Task: estimate the r²SCAN result for Ba4AgAuO6 (Cmcm, no. 63) (external pressure of 20 GPa).
Answer: cell volume per atom 15.4 A^3/atom
Experiment gives Ba4AgAuO6 (Cmcm) at ambient pressure a volume of 18.22 Å³/atom (diffraction).

Q: What does MACE-MPA-0 (machine-learned potential) give for Al8As3Sb5 (R3m)?
A: The cell volume per atom is 27.3 A^3/atom.

Task: estimate the PET-OMat-S (machine-learned potential) result for USbBi (P4/nmm, no. 129) ((001)-plane biaxial strain: +2.4%).
Answer: strain energy 15.81 meV atom⁻¹ and average in-plane normal stress (+ tensile, − compressive) 3.479 GPa

Task: estimate the r²SCAN result for Cs3RbOBr2 (Immm, no. 71).
Answer: E_form -1.69 eV/atom

Q: What does PBEsol give for InMnOSe (P4/nmm, no. 129)?
A: The net spin moment is 0.88 μB/atom.

Q: What does TM give for LaGeNbO6 (P-31c, no. 163)?
A: The me* is 1.18 mₑ.

Task: estimate the PBEsol result for TlAu2PO4 (I-42m, no. 121).
Answer: E_form -0.93 eV/atom

Task: estimate the PBEsol result for In2NAs (R3m) (on the lattice of In2NSb) (remark: doubtful).
Answer: Fermi-surface average of vF 4.070 10⁵ m/s

Q: What does mBJ give for BaSrP2F10 (Imm2, no. 44)?
A: The computed energy gap is 6.64 eV.

Task: estimate the HSE06 result for MoPt3 (Pm-3m, no. 221) ((001)-plane biaxial strain: +0.75%).
Answer: computed energy gap 0.00 eV

Q: What does LDA give for PdCu3Au3In5 (P3m1, no. 156)?
A: The cell volume per atom is 18.7 A^3/atom.

Task: estimate the LDA result for Ca4SnGeS6 (C2/m, no. 12) (remark: doubtful).
Answer: direction-averaged hole mass mh (harmonic mean) 0.321 mₑ

Task: estimate the mTASK result for Hf2Zr2S7Se (P3m1, no. 156) (uniaxial strain ε = +2% along [0001]).
Answer: me* 0.71 mₑ

Task: estimate the r²SCAN result for 15R-zinc sulphide (R3m, no. 160).
Answer: computed energy gap 2.78 eV
In the lab, ZnS (β (cubic)) shows a band gap of 3.6 eV (direct).

Task: estimate the PET-OMat-S (machine-learned potential) result for Hf5Tl2N3 (R-3m, no. 166).
Answer: cell volume per atom 16.1 A^3/atom

Task: estimate the rSCAN result for Sr2PdH4 (I4/mmm, no. 139).
Answer: E_form -0.63 eV/atom

Task: estimate the r²SCAN result for HfCuSi2 (P4/nmm, no. 129).
Answer: E_form -0.48 eV/atom

Task: estimate the HSE06 result for K2LiGaF6 (Fm-3m) (at 10 GPa).
Answer: cell volume per atom 11.2 A^3/atom

Q: What does vdW-DF give for VSn (P6/mmm) (+2% biaxial strain in the (10-10) plane, other dimensions held)?
A: The average DOS within approximately ±0.2 eV of the Fermi level is 0.876 states/eV per atom.

Task: estimate the TASK result for Y2PtPd3 (R-3m, no. 166).
Answer: computed energy gap 0.00 eV

Q: What does r²SCAN give for Ni3Cd (Pmm2, no. 25)?
A: The net spin moment is 0.38 μB/atom.

Task: estimate the HSE06 result for Bi2O3 (P31c) (-3.6% biaxial strain in the (0001) plane, other dimensions held).
Answer: computed energy gap 2.20 eV
In the lab, Bi2O3 (phase not stated) shows a band gap of 2.8 eV (n-type electrode).

Task: estimate the G0W0+BSE result for C10H10O4Te2 (P-1, no. 2) (external pressure of 0.5 GPa).
Answer: exciton binding energy (lowest direct state) 1.037 eV, first bright exciton energy EX 3.804 eV and refractive index at λ = 589 nm from the Bethe–Salpeter equation 1.933

Task: estimate the HSE06 result for SrH2F4 (Fddd).
Answer: computed energy gap 9.66 eV